{"formula": "CuCrO2", "sg": "R-3m", "xc": "SCAN", "remark": "in its own antiferromagnetic order", "net spin moment [μ_B/atom]": 0.00}
{"formula": "K2Mn(SO4)2·2H2O", "sg": "P-1", "xc": "vdW-DF-cx", "remark": "in its own antiferromagnetic order", "net spin moment [μ_B/atom]": 0.00}
{"formula": "Mn3Si", "sg": "Fm-3m", "xc": "r2SCAN0", "net spin moment [μ_B/atom]": 0.98}
{"formula": "Heusler Ni2HfAl", "xc": "B3LYP", "net spin moment [μ_B/atom]": 0.00}
{"formula": "9R-BaRuO3", "sg": "R-3m", "xc": "PBE0", "net spin moment [μ_B/atom]": 0.13, "experiment": "BaRuO3 (3C cubic perovskite, Pm-3m): saturation moment per atom = 0.16 μB"}
{"formula": "dhcp La", "sg": "P63/mmc", "xc": "revPBE", "net spin moment [μ_B/atom]": 0.00}
{"formula": "ZnCr2Se4", "sg": "Fd-3m", "xc": "AM05", "net spin moment [μ_B/atom]": 0.86, "experiment": "saturation moment per atom = 0.8571 μB (spinel, 2 K, magnetisation)"}
{"formula": "GdPt2", "sg": "Fd-3m", "xc": "r2SCAN+rVV10", "net spin moment [μ_B/atom]": 2.38, "experiment": "net moment = 2.33 μB/atom (roughly, by magnetic measurements)"}
{"formula": "TiNi austenite", "xc": "RPBE", "net spin moment [μ_B/atom]": 0.00}
{"formula": "FeSiO3", "sg": "Pbca", "xc": "PBEsol", "remark": "it relaxed far from the starting structure; in its own antiferromagnetic order", "net spin moment [μ_B/atom]": 0.00}
{"formula": "Co2Si", "sg": "Pnma", "xc": "PBE+D3", "net spin moment [μ_B/atom]": 0.15}
{"formula": "PbFeO(BO3)", "sg": "Pnma", "xc": "B3LYP", "remark": "in its own antiferromagnetic order", "net spin moment [μ_B/atom]": 0.00}
{"formula": "huntite-type GdFe3(BO3)4", "xc": "rev-vdW-DF2", "remark": "in its own antiferromagnetic order", "net spin moment [μ_B/atom]": 0.00}
{"formula": "LaOs4Sb12", "sg": "Im-3", "xc": "PBE0", "net spin moment [μ_B/atom]": 0.04}
{"formula": "MnGeP2", "sg": "I-42d", "xc": "PBEsol", "remark": "in its own antiferromagnetic order", "net spin moment [μ_B/atom]": 0.00}
{"formula": "CeNiC2", "sg": "Amm2", "xc": "RPBE", "remark": "in its own antiferromagnetic order", "net spin moment [μ_B/atom]": 0.00}